Simulation summary

orthorhombic BiNbO4; PBE0; lattice parameter along the a axis 5.707 Å; b-axis lattice constant 11.720 Å; c-axis lattice parameter 5.013 Å [lab value: a = 5.683, b = 11.717, c = 4.985 Å (diffraction, on the paper's own axes)]
YGa in Cmcm, No. 63; r2SCAN0; formation enthalpy -0.80 eV/atom [lab value: formation enthalpy -140 kJ/mol (powder, high-temperature direct synthesis calorimetry)]
chalcopyrite CdSnAs2; BLYP; lattice parameter along the a axis 6.346 Å; c-axis lattice parameter 12.464 Å [lab value: a = 6.092 Å (chalcopyrite, X-ray diffraction)]
K3B6O10Cl in R3m, No. 160; revPBE+D3; formation enthalpy -2.34 eV/atom